Crystal & Space group & System & Functional & Remark & Result & expt. \\
\hline
alpha-quartz germania & P3_121 & non-spin-polarized & DFT-r2SCAN & - & ΔE_f -1.74 eV/atom & GeO2 (quartz type, P3121): formation enthalpy = -131.7 kcal/mol, or -1.904 eV/atom \\
ReTeSe & F-43m & - & DFT-r2SCAN & - & bulk modulus B 81 GPa & - \\
rhombohedral PdRuF6 & R-3 & - & r2SCAN linear response & - & energy width of the spin-wave dispersion from a linear-response (LR) calculation 103 meV; linear-response magnon speed 22.3 km/s & - \\
Rb6Pb2EuTe6 & R-3 & - & DFT-PBE & - & density 4.09 g/cm3; energy relative to competing phases 15 meV per atom; cohesive energy 2.72 eV/atom; electronic DOS g(E_F) 0.23 per eV per atom & - \\
monoclinic FrCuF3 & C2/c & - & DFT-HSE06 & - & calculated direct gap E_g^dir 4.89 eV; density 5.65 g/cm3 & - \\
rhombohedral LiTm(TeO3)2 & R3 & - & r2SCAN+rVV10 & 4f levels left out & calculated electronic band gap 3.65 eV & - \\
LaI2 & P-3m1 & - & vdW-DF-cx & - & magnetic moment 0.00 μ_B/atom & - \\
AcBiO3 & P4/nmm & - & r2SCAN+rVV10 & - & ΔE_f -2.48 eV/atom & - \\
tetragonal NaInF4 & I4_1/amd & - & DFT-r2SCAN & - & density 4.96 g/cm3 & - \\
orthorhombic K2Be5C3N8 & Pmm2 & compare: mixture & PBEsol against the same mixture & - & formation energy with respect to competing phases (PBEsol) 6 meV per atom & - \\
hexagonal Ti4SnB4S & P-6m2 & - & DFT-PBE & - & cell volume per atom 11.9 A^3/atom & - \\
hexagonal Mn2SbTe & P-6m2 & - & DFT-r2SCAN & - & ΔE_f -0.31 eV/atom & - \\
tetragonal Ta2Co2In & P4/mbm & - & DFT-r2SCAN & - & ΔE_f -0.10 eV/atom & - \\
tetragonal ScNbAl2 & I4/mmm & - & DFT-r2SCAN & - & magnetic moment 0.00 μ_B/atom & - \\
Na3CoO4 & P-1 & - & DFT-r2SCAN & - & cell volume per atom 10.8 A^3/atom & - \\
rhombohedral LiYSe2 & R-3m & - & HSEsol & - & ΔE_f -1.94 eV/atom & - \\
monoclinic Ni5Zr3Te6 & Cm & - & r2SCAN+rVV10 & - & density 7.12 g/cm3; energy relative to competing phases -21 meV per atom; cohesive energy 4.81 eV/atom; electronic DOS g(E_F) 0.05 per eV per atom & - \\
orthorhombic RbNb3O2N4 & Immm & - & DFT-r2SCAN & - & magnetic moment 0.00 μ_B/atom & - \\
orthorhombic RbBr3 (rubidium tribromide) & Pnma & - & DFT-r2SCAN & - & calculated electronic band gap 2.46 eV & - \\
rhombohedral LiBeN & R3m & - & r2SCAN+rVV10 & - & cell volume per atom 8.1 A^3/atom & LiBeN (P21/c): volume = 8.58 Å³/atom (diffraction) \\
Cs4AgAu3 & P4/mmm & - & DFT-r2SCAN & - & cell volume per atom 40.0 A^3/atom & - \\
orthorhombic Ag2Te (silver(I) telluride) & P2_12_12_1 & - & r2SCAN+rVV10, at 300 K with vibrations & - & mean atomic volume at room temperature (r²SCAN, lattice vibrations included) 23.11 A^3/atom & Ag2Te (P21/c): volume = 22.61 Å³/atom (diffraction) \\
triclinic CrRuF7 & P-1 & - & r2SCAN+U & - & ΔE_f -2.38 eV/atom & - \\
A-type yttria & - & - & DFT-r2SCAN & - & density 5.54 g/cm3; energy relative to competing phases 55 meV per atom; cohesive energy 7.17 eV/atom & Y2O3 (Ia-3): cohesive energy = 7.257 eV per atom (heats of formation); Y2O3 (bcc, Ia-3): density = 5.03 g/cm³ \\